Heusler FeCo$_2$In, pressure: 6 GPa | PET-OMat-S (machine-learned potential) | average volume per atom 12.9 A^3/atom; vs observed: FeCo2In (Fm-3m) at ambient pressure: volume = 11.67 Å³/atom (diffraction)
ordered InSb$_{0.75}$As$_{0.25}$ (#215) | DFT (PBEsol) | average volume per atom 33.0 A^3/atom
Al$_2$NAs (#156) | DFT-LDA | average volume per atom 15.5 A^3/atom
rock-salt cesium bromide (#225), -3% biaxial strain parallel to (001) | MACE-MPA-0 (machine-learned potential) | average volume per atom 47.1 A^3/atom
AuIn$_3$ (#136) | DFT-LDA | average volume per atom 25.1 A^3/atom
CsCl-type InRh | PET-MAD-S 1.6 (machine-learned potential) | average volume per atom 16.5 A^3/atom; vs observed: volume = 16.32 Å³/atom (diffraction)
SiGe3 (P3m1), +1.5% biaxial strain in the (0001) plane | DFT-LDA | average volume per atom 22.0 A^3/atom
In3AlGa2N6 (P31m), -3% uniaxial strain along [0001] | DFT (PBEsol) | average volume per atom 13.0 A^3/atom
SrZrPt$_2$Ga$_2$ (#44), pressure: 0.5 GPa | DFT (PBE) | average volume per atom 20.6 A^3/atom
ordered Ga$_{1.5}$Al$_{0.5}$O$_3$ (#8), +2% biaxial strain parallel to (001) | GFN1-xTB (tight binding) | average volume per atom 11.4 A^3/atom
Zr5CN4 (R-3m), +0.8% biaxial strain in the (10-10) plane | DFT (PBEsol) | average volume per atom 12.1 A^3/atom
ordered Ga$_{0.5}$Al$_{0.5}$P (#156) | DFT (PBE) | average volume per atom 21.1 A^3/atom